With DFT (LDA), we obtain for Co3ScC (space group Pm-3m, cubic) a mean atomic volume of 10.3 Å^3/atom. With DFT-PBEsol, we obtain for CdMg3S4 (space group P-43m, cubic) (biaxial ε∥ = -3%, (111) plane) a mean atomic volume of 22.3 Å^3/atom. Calculations on CrTiPb2O6 (space group P4/mmm, tetragonal) with PET-OMat-S (machine-learned potential) yield a mean atomic volume of 12.2 Å^3/atom. Calculations on ReCr (space group Pm-3m, cubic) (16 GPa) with MACE-MPA-0 (machine-learned potential) yield a mean atomic volume of 12.8 Å^3/atom. With r²SCAN+rVV10, we obtain for Zn2Mn3Cr3C2 (space group P4mm, tetragonal) (remark: doubtful) a mean atomic volume of 12.3 Å^3/atom. Calculations on Fe3Mn2CrGe2 (space group R3m, rhombohedral) with DFT-PBE yield a mean atomic volume of 11.8 Å^3/atom. Calculations on GaInP2 (space group P3m1, trigonal) with PET-OMat-S (machine-learned potential) yield a mean atomic volume of 23.6 Å^3/atom. Calculations on SnSi3Ge4 (space group P3m1, trigonal) (biaxial ε∥ = +2.4%, (0001) plane) with GFN1-xTB (tight binding) yield a mean atomic volume of 25.1 Å^3/atom. With MACE-MPA-0 (machine-learned potential), we obtain for HfSiO4 (space group C2, monoclinic) a mean atomic volume of 19.4 Å^3/atom. When HfSiO4 (I41/amd) is measured, the volume is 10.73 Å³/atom (diffraction). Calculations on FeLiF4 (space group Cmmm, orthorhombic) with WC (remark: not the ground state) yield a mean atomic volume of 11.1 Å^3/atom. With DFT-PBE, we obtain for Sn2Ge3SiN8 (space group Pm, monoclinic) a mean atomic volume of 13.6 Å^3/atom. Calculations on AlTl3 (space group P4/mmm, tetragonal) with DFT-PBE yield a mean atomic volume of 28.1 Å^3/atom.